Calculated properties

SrRh2Bi2 in I4/mmm by r2SCAN+rVV10 → density 9.57 g/cm^3, signed distance to the hull of all other phases (positive above) 75 meV/atom, density of states at the Fermi level 0.59 per eV per atom
Na2Fe3O6 in C2/m by r2SCAN+U → magnetization M 0.36 μB per atom
YNi5GeSi2 in Cmcm by r2SCAN → density 6.88 g/cm^3, signed distance to the hull of all other phases (positive above) 24 meV/atom, atomization energy per atom 5.14 eV atom⁻¹, density of states at the Fermi level 0.46 per eV per atom
BiCuS2 in Pnma by r2SCAN+rVV10 → density 6.48 g/cm^3, signed distance to the hull of all other phases (positive above) -3 meV/atom, atomization energy per atom 3.58 eV atom⁻¹; vs observed: density = 6.38 g/cm³ (emplectite, 298 K)
NaV2HSe2 in Amm2 by r2SCAN+rVV10 → formation energy -0.91 eV atom⁻¹
NaAlI4 (sodium tetraiodoaluminate) in P21/c by r2SCAN+rVV10 → density 3.91 g/cm^3, signed distance to the hull of all other phases (positive above) -34 meV/atom, atomization energy per atom 2.80 eV atom⁻¹
Mo18O49 in P2/m by r2SCAN+U → volume per atom 13.2 Å³/atom
Be2Ga2Te5 in C2 by r2SCAN → formation energy -0.42 eV atom⁻¹
NaCaSb in F-43m by HSE06 → theoretical smallest valence-to-conduction band separation at the same k-point 2.47 eV
cubic perovskite thallium manganese chloride by constrained RPA (on PBEsol's bands without spin) → constrained-RPA on-site interaction U for the frontier d manifold 4.3 eV, constrained-RPA Hund's rule coupling in the frontier d manifold 0.48 eV, correlation strength U/W of the frontier d bands from constrained RPA 1.78, ratio (cost of electron transfer between two ions)/(orbital broadening by hopping) 3.49
La3URu4 in I-43m by PBE → magnetization M 0.00 μB per atom
FeNbO4 (iron(III) niobate) in I41md by HSE06 → theoretical smallest valence-to-conduction band separation at the same k-point 3.50 eV; vs observed: FeNbO4 (alloy, Pbcn): band gap = 2.08 eV (photoelectrochemical spectral response)
CoIr2Zn5 in Pbam by r2SCAN+rVV10 → volume per atom 13.1 Å³/atom
Sc2NiB6 in Pmma by PBE → magnetization M 0.00 μB per atom
RbCuZrS3 in P21/m by r2SCAN+rVV10 → volume per atom 23.2 Å³/atom
cubic rubidium perchlorate by rev-vdW-DF2 → formation energy -0.68 eV atom⁻¹; vs observed: RbClO4 (Pnma): formation enthalpy = -437 kJ/mol, or -0.755 eV per atom (at 298 K)